Computed values

BaAg2TiF8 in P2/m
functional: r2SCAN
mean atomic volume: 15.7 A^3/atom

AuIn₃As₂Te₂ in P-4m2, No. 115, under an applied pressure of 4 GPa
functional: PET-OMat-S (machine-learned potential)
mean atomic volume: 29.7 A^3/atom

Ba-Mg-Pd-Al compound BaMgPd₂Al₂ in P-3m1, No. 164
functional: PET-MAD-S 1.6 (machine-learned potential)
mean atomic volume: 22.2 A^3/atom

Pb₄Cd₂Se₅Te in P-3m1, No. 164, under biaxial strain of -0.75% in the (0001) plane
functional: WC
mean atomic volume: 26.8 A^3/atom

Mg₂Zn₂Se₃Te in Cm, No. 8
functional: r²SCAN+rVV10
mean atomic volume: 25.7 A^3/atom

LuSeF in Cmcm
functional: r²SCAN+D3(BJ)-ATM
mean atomic volume: 20.3 A^3/atom

Mg3V2O8 in Cmce
functional: PBEsol
mean atomic volume: 11.0 A^3/atom

Ga₂AlNSb₂ in P3m1, No. 156
functional: PBEsol
mean atomic volume: 22.7 A^3/atom

As4S5 in P21/m, at 2 GPa
functional: r²SCAN+D3(BJ)
mean atomic volume: 22.9 A^3/atom
expt.: As4S5 (P21/m) at ambient pressure: volume 25.17 Å³/atom (diffraction)

KSrCO₃F in P-6m2, No. 187
functional: SevenNet-0 (machine-learned potential)
mean atomic volume: 16.7 A^3/atom
expt.: volume 16.07 Å³/atom (293 K, diffraction)

IrAg7 in Fm-3m
functional: rMS-RPBEl
mean atomic volume: 16.6 A^3/atom

Sr₂ScSbO₆ in C2/m, No. 12
functional: GAM
mean atomic volume: 13.4 A^3/atom

Ca-Y-Sn compound CaYSn₂ in P4/mmm, No. 123
functional: r²SCAN+SOC
mean atomic volume: 27.2 A^3/atom

Sr2PtH4 in I4/mmm, +2% biaxial strain in the (001) plane
functional: r²SCAN+D3(BJ)
mean atomic volume: 14.7 A^3/atom

KLaS₂ (potassium lanthanum sulfide) in R-3m, No. 166, +1.5% strain applied along the [1-100] axis
functional: PET-OMat-S (machine-learned potential)
mean atomic volume: 29.7 A^3/atom
expt.: unstrained KLaS2 (R-3m): volume 28.79 Å³/atom (300 K, diffraction)

Ti-Cr compound Ti₂Cr in Cmcm, No. 63, under biaxial strain of -1.5% in the (001) plane
functional: HSE06
mean atomic volume: 14.8 A^3/atom

silver copper antimonide AgCuSb in F-43m, No. 216
functional: LDA
mean atomic volume: 19.3 A^3/atom

hexagonal perovskite Ba₅Ta₄O₁₅, -1.6% strain applied along the [1-100] axis
functional: PET-OMat-S (machine-learned potential)
mean atomic volume: 14.8 A^3/atom
expt.: unstrained Ba5Ta4O15 (P-3m1): volume 14.23 Å³/atom (diffraction)

W-Mo-Ru compound WMoRu₂ in I4/mmm, No. 139
functional: PET-OMAD-S (machine-learned potential)
mean atomic volume: 14.4 A^3/atom

rock-salt zirconium carbide, under biaxial strain of -3% in the (110) plane
functional: MS-PBEl
mean atomic volume: 12.5 A^3/atom
expt.: unstrained ZrC (Fm-3m): volume 12.98 Å³/atom (298 K, diffraction)

Be₃HgS₂Se₂ in Fmm2, No. 42
functional: HSE06
mean atomic volume: 18.1 A^3/atom

Ta3NbMn2 in Fmm2
functional: PBEsol
mean atomic volume: 15.5 A^3/atom

wurtzite cadmium sulfide in P6₃mc, No. 186
functional: r²SCAN+D3(BJ)-ATM
mean atomic volume: 25.1 A^3/atom
expt.: volume 25.12 Å³/atom (diffraction)

Rh-Mg-In compound Rh₃Mg₂In in P4/mmm, No. 123
functional: r²SCAN+D3(BJ)
mean atomic volume: 15.1 A^3/atom